Calculated properties

We ran DFT-r2SCAN on the (11-20) surface of Cd5S3SeTe (R3m) (8.5 Å film) and found that its E_vac − E_VBM is 5.90 eV.

When a sheet of ordered MoS0.5Se1.5 (P2/m) (2 layers) is calculated with vdW-DF-cx, the E_vac − E_VBM is 5.51 eV.

When the neutral molybdenum vacancy (V_Mo) in a sheet of MoTe4Br (36-atom cell) is calculated with HSE06@PBE, the E_vac − E_VBM is 5.24 eV.

When a (0001) film of silicon(IV) oxide (SiO2) (about 7 Å thick, with S for the outermost O) is calculated with PBEsol+D3(BJ), the E_vac − E_VBM is 7.13 eV.

When a sheet of boron nitride (BN) (P-6m2) (5 layers) is calculated with DFT (LDA), the E_vac − E_VBM is 6.07 eV.

We ran DFT-PBEsol on the (100) ordered Si0.5Ge0.5 surface (Ama2) (9.8 Å film, hydrogen-capped) and found that its E_vac − E_VBM is 4.47 eV.

We ran DFT (LDA) on the (100) surface of LiC (Immm) (5.4 Å film) and found that its E_vac − E_VBM is 6.15 eV.

When GaP (F-43m) is measured, the ionisation energy is 6.05 eV. We ran PBE0@PBE on a (11-20)-oriented surface of gallium monophosphide (GaP) (R-3m) (7.8 Å film) and found that its E_vac − E_VBM is 5.85 eV.

We ran PBE0@PBE on a sheet of ordered Sn0.5Ge0.5Se (Pmc21) (1 layer) (remark: doubtful) and found that its E_vac − E_VBM is 5.35 eV.

When a sheet of HgSbSe2S is calculated with HSE06@PBE (remark: doubtful), the E_vac − E_VBM is 6.08 eV.

We ran RPBE on the (100) InGaTe5 surface (I-4) (15.9 Å film) and found that its E_vac − E_VBM is 5.29 eV.

When the (010) LiAgTa2Te6 surface (C2/m) (7.3 Å film) is calculated with DFT-r2SCAN, the E_vac − E_VBM is 5.04 eV.

We ran DFT-PBE on a sheet of BiSb3S2Te4 and found that its E_vac − E_VBM is 5.21 eV.

When a sheet of ordered InAlSe1.5Te1.5 is calculated with AM05 (remark: doubtful), the E_vac − E_VBM is 5.24 eV.

We ran optB88-vdW on the (0001) A-type yttrium sesquioxide surface (P-3m1) (11.6 Å film) and found that its E_vac − E_VBM is 6.45 eV.

When a sheet of WSSe (R3m) (2 layers) is calculated with DFT-HSE06 (remark: doubtful), the E_vac − E_VBM is 6.06 eV.

When a (010)-oriented surface of GST225 (Ge2Sb2Te5) (Cm) (12.2 Å film) is calculated with DFT-HSE06, the E_vac − E_VBM is 4.84 eV.

We ran PBEsol+D3(BJ) on the (11-20) AlGaO3 surface (R3c) (7.3 Å film) and found that its E_vac − E_VBM is 7.05 eV.

We ran optB88-vdW on the (11-20) surface of ScAlN2 (R-3m) (9.1 Å film) and found that its E_vac − E_VBM is 4.08 eV.

When a sheet of AsP (C2) (2 layers) is calculated with PBE+rVV10L, the E_vac − E_VBM is 4.41 eV.

We ran DFT-PBE on the (100) surface of Cs3BrI2 (Cmmm) (15.7 Å film) and found that its E_vac − E_VBM is 4.77 eV.

When the (001) wolframite-type scandium orthoniobate surface (P2/c) (5.1 Å film) is calculated with DFT-PBEsol, the E_vac − E_VBM is 6.90 eV.

We ran DFT (LDA) on a (010) film of LaYO3 (about 8 Å thick (on the ordered crystal's own axes), with Sc for the outermost La) and found that its E_vac − E_VBM is 5.22 eV.

We ran HSE06@PBE on a (10-11) film of LiNbO3 (about 9 Å thick, with S for the outermost O) and found that its E_vac − E_VBM is 7.68 eV.

Experimentally, Sb2Se3 (orthorhombic, Pbnm setting, Pnma) has an ionisation energy of 5.13 eV ((100) face, XPS valence band edge and secondary electron cut-off). When a sheet of diantimony triselenide (Sb2Se3) (Pnma) (2 layers) is calculated with BLYP+D3, the E_vac − E_VBM is 5.05 eV.

When the (010) TaVO5 surface (P21/m) (5.6 Å film) is calculated with rSCAN, the E_vac − E_VBM is 7.29 eV.

When the neutral hafnium vacancy (V_Hf) in a sheet of HfSSe (36-atom cell) is calculated with DFT-PBEsol, the E_vac − E_VBM is 6.16 eV.

When the (010) ordered GaP0.25As0.25Sb0.5 surface (Cm) (4.1 Å film) is calculated with HSE06@PBE, the E_vac − E_VBM is 5.39 eV.

We ran DFT (LDA) on the (100) ordered In0.5Ga0.5As0.5Sb0.5 surface (Pmm2) (10.9 Å film) and found that its E_vac − E_VBM is 4.75 eV.

We ran HSE06@PBE on the (100) surface of Cs2PdI6 (I4/mmm) (13.3 Å film) and found that its E_vac − E_VBM is 6.55 eV.

We ran DFT-PBE on the (11-20) In2CO surface (P3m1) (3.7 Å film) and found that its E_vac − E_VBM is 5.13 eV.

When a sheet of CaAsTe3 (R-3) (3 layers) is calculated with PBE+D3(BJ), the E_vac − E_VBM is 5.42 eV.